At the EAM (force field) level, the intermetallic AuCu5 (001) surface (P2/m, no. 10) (6.4 Å film) shows a specific surface energy of 1.31 J/m². According to PET-OMat-S (machine-learned potential), chalcopyrite lithium indium ditelluride has an average volume per atom of 34.1 Å^3/atom. At the r2SCAN level, the (001) surface of HfGe2 (Cmcm) (5.6 Å film) (remark: doubtful: it includes the strain energy of another functional's geometry) shows a specific surface energy of 1.36 J/m². At the WC level, the rock-salt yttrium mononitride (001) surface (12.3 Å film) shows an ionization energy of 2.95 eV. At the HSE06@PBE level, the PtSiS (001) surface (P213, no. 198) (11.7 Å film) shows a calculated direct band gap of 1.271 eV. According to r2SCAN, intermetallic AuCu2Sn3 (Cm, no. 8) has a heat of formation of -0.03 eV atom⁻¹. According to r2SCAN, neutral V_{B} in calcium boride (Pm-3m, no. 221) (56-atom cell, B-rich) has an E_f of 4.73 eV. At the r2SCAN level, ScAlN2 (scandium aluminum nitride) (P-3m1, no. 164) shows an a of 3.027 Å and a lattice parameter c of 14.85 Å. At the LDA level, a 2D sheet of GaIn4AlTe3Se3 (remark: doubtful: it includes the strain energy of another functional's geometry) shows a ΔE_mix vs. isostructural 2D In5GaTe3Se3 and 2D Al5GaTe3Se3 of -1.478 meV per atom. At the PBEsol level, the orthorhombic zinc germanium dinitride (100) surface (Pna21, no. 33) (10.8 Å film) shows a specific surface energy of 1.72 J/m². As measured, Te (P3121) has a bulk modulus of 23.3 GPa (298 K). According to optB88-vdW, tellurium (Pm-3m, no. 221) has a bulk modulus B of 54 GPa. According to PBE, the intermetallic PdAu (11-20) surface (R-3m, no. 166) (9.8 Å film) has an electron work function of 5.03 eV. When In0.5Al0.5P (zincblende random alloy, F-43m) is measured, the smallest direct gap is 2.6 eV (film, low-temperature optical absorption). According to PBE, CuPt-type AlInP2 (under -2.4% of biaxial strain in the (0001) plane ({111} on the underlying cubic axes)) has a calculated largest eigenvalue gap in the neighborhood of the Fermi level of 1.087 eV and a calculated energy gap between occupied and unoccupied states of 1.087 eV. According to r2SCAN, neutral Zr_{Hf} (4-fold site) in Hf3ZrO8 (hafnium zirconium oxide) (I-42m, no. 121) (24-atom cell) has an average outward breathing displacement of the defect's nearest neighbours of 0.023 Å and a largest displacement magnitude among host-lattice atoms of 0.023 Å. According to MACE-MPA-0+D3(BJ) (machine-learned potential), a sheet of ScSbSe2Te (R3m) (1 layer) has a heat of formation of -0.74 eV atom⁻¹. At the PBE+D3(BJ) level, InAlSb2 (indium aluminum antimonide) (I-42d, no. 122) shows an average volume per atom of 32.0 Å^3/atom.